Computed values

* ordered PbI1.5Br0.5 (P6_3mc): r2SCAN+rVV10 calculated SOC-corrected minimum direct gap 1.80 eV
* Ac3ONSe2 (C2/m): r2SCAN+rVV10 calculated SOC-corrected minimum direct gap 2.12 eV
* Ca2RhTaO6 (P21/c): r2SCAN calculated SOC-corrected minimum direct gap 1.57 eV
* Sn2S3O12 (R-3): r2SCAN calculated SOC-corrected minimum direct gap 3.77 eV
* TlNa3F6 (R-3): r2SCAN calculated SOC-corrected minimum direct gap 4.31 eV
* K4Sr2SnP4 (Cc): r2SCAN+rVV10 calculated SOC-corrected minimum direct gap 1.12 eV
* GaInHgTe4 (I-4): r2SCAN+rVV10 calculated SOC-corrected minimum direct gap 0.79 eV
* SiSb (C2/m): r2SCAN+rVV10 calculated SOC-corrected minimum direct gap 0.94 eV
* Cs3Zr2I9 (P63/mmc): r2SCAN+rVV10 calculated SOC-corrected minimum direct gap 0.75 eV
* ZnRb2I4 (P2_1/m): r2SCAN+rVV10 calculated SOC-corrected minimum direct gap 3.37 eV
* Au2MgF12 (C2/c): r2SCAN calculated SOC-corrected minimum direct gap 2.46 eV
* Na5SbO5 (C2/c): r2SCAN calculated SOC-corrected minimum direct gap 2.30 eV
* SbI3Cl8 (P-1): r2SCAN+rVV10 calculated SOC-corrected minimum direct gap 1.38 eV
* anatase HfO2: r2SCAN calculated SOC-corrected minimum direct gap 5.22 eV [expt.: HfO2 (monoclinic, P21/c): smallest direct gap 5.61 eV (powder, 300 K, diffuse reflectance)]
* GaHg2NaCl4 (P1): r2SCAN+rVV10 calculated SOC-corrected minimum direct gap 2.82 eV
* AcI2Br (Cmcm): r2SCAN+rVV10 calculated SOC-corrected minimum direct gap 3.11 eV
* MgTeF6 (R-3): r2SCAN calculated SOC-corrected minimum direct gap 4.62 eV
* CuAgTl2S2 (Ibam): r2SCAN+rVV10 calculated SOC-corrected minimum direct gap 0.55 eV
* NbCu3Te3Se (R3m): r2SCAN+rVV10 calculated SOC-corrected minimum direct gap 1.56 eV
* Sn2PbGeBr8 (P2/m): r2SCAN+rVV10 calculated SOC-corrected minimum direct gap 1.81 eV
* WK2O3S (C2/m): r2SCAN calculated SOC-corrected minimum direct gap 3.81 eV
* In2Ag2Te3S (C2): r2SCAN+rVV10 calculated SOC-corrected minimum direct gap 0.49 eV
* K2CaTe2O6 (R-3m): r2SCAN calculated SOC-corrected minimum direct gap 4.11 eV
* ZrHfSrRaO6 (P2_1/m): r2SCAN calculated SOC-corrected minimum direct gap 4.07 eV
* Ba2SbBr (C2/c): r2SCAN+rVV10 calculated SOC-corrected minimum direct gap 0.89 eV
* K3Sb2N2O6F7 (C2/m): r2SCAN calculated SOC-corrected minimum direct gap 3.70 eV
* AlI3 (P2_1/c): r2SCAN+rVV10 calculated SOC-corrected minimum direct gap 3.25 eV
* Sb3TeCl7 (Cm): r2SCAN+rVV10 calculated SOC-corrected minimum direct gap 2.19 eV
* Cu2HfS3 (C2/m): r2SCAN calculated SOC-corrected minimum direct gap 0.82 eV
* PtNaRbH6 (P312): r2SCAN calculated SOC-corrected minimum direct gap 4.71 eV
* V2SnBaO8 (P-3): r2SCAN calculated SOC-corrected minimum direct gap 3.90 eV
* NbBiF10 (P-1): r2SCAN+rVV10 calculated SOC-corrected minimum direct gap 3.53 eV